First-principles data

At the PBE0@PBE level, KTlCl2 (space group P-3m1) shows a theoretical VBM–CBM gap of 5.35 eV.
In experiments on MoSe1.5Te0.5 (alloy, P63/mmc), the optical gap is 1.42 eV (1 layer, photoluminescence peak). At the PBEsol0 level, trigonal ordered MoSe₁.₅Te₀.₅ (space group No. 156) (biaxial ε∥ = -0.8%, (0001) plane) shows a theoretical VBM–CBM gap of 1.70 eV.
As measured, KTa0.5Nb0.5O3 (alloy) has a band gap of 3.6 eV. At the DFT-LDA level, orthorhombic K₂TaNbO₆ (space group No. 25) shows a theoretical VBM–CBM gap of 1.75 eV.
According to GFN1-xTB (tight binding), monoclinic NbPtSe₄ (space group No. 10) has a theoretical VBM–CBM gap of 0.00 eV.
At the WC level, alpha-CsSnBr₃ (biaxial ε∥ = +1.2%, (111) plane) shows a theoretical VBM–CBM gap of 0.19 eV.
Experiment gives HfSiO4 (amorphous) at ambient pressure a band gap of 6.0 eV. At the GW (G0W0@PBE) level, orthorhombic HfSiO₄ (space group No. 65) (under an applied pressure of 3 GPa) shows a theoretical VBM–CBM gap of 3.79 eV.
According to GGA-PBEsol, V3Cu3Sn2 (space group P-6m2) has a theoretical VBM–CBM gap of 0.00 eV.
Experiment gives WSe2 (P63/mmc) a band gap of 1.2 eV (n-type). At the GW (G0W0@PBE) level, 2H-WSe₂ (+1.6% [11̄00] uniaxial strain) shows a theoretical VBM–CBM gap of 1.20 eV.
Experimentally, GaP (F-43m) has a band gap of 2.3 eV (zinc-blende, indirect). According to GW (G0W0@LDA), GaP has a theoretical VBM–CBM gap of 2.27 eV.
At the SCAN level, monoclinic AgCu₂Sn (space group No. 6) (+3.6% [001] uniaxial strain) shows a theoretical VBM–CBM gap of 0.00 eV.
According to WC, trigonal GaAl₂Sb₃ (space group No. 156) (biaxial ε∥ = +2.4%, (101̄0) plane) has a theoretical VBM–CBM gap of 0.20 eV.
According to GGA-PBEsol, orthorhombic NbWO₄ (space group No. 65) (+1.6% [010] uniaxial strain) has a theoretical VBM–CBM gap of 0.00 eV.
According to GGA-PBE, trigonal NbCo₂Cu (space group No. 156) has a theoretical VBM–CBM gap of 0.00 eV.
At the GGA-PBEsol level, monoclinic Ti₂CuAl₃ (space group No. 8) (biaxial ε∥ = +1.5%, (010) plane) shows a theoretical VBM–CBM gap of 0.00 eV.
At the GW (G0W0@PBE) level, tetragonal SrBaHf₂O₆ (space group No. 123) shows a theoretical VBM–CBM gap of 5.09 eV.
At the HSE06@PBE level, monoclinic ordered Sn₀.₅Si₀.₅O₂ (space group No. 7) (biaxial ε∥ = +1%, (001) plane) shows a theoretical VBM–CBM gap of 4.34 eV.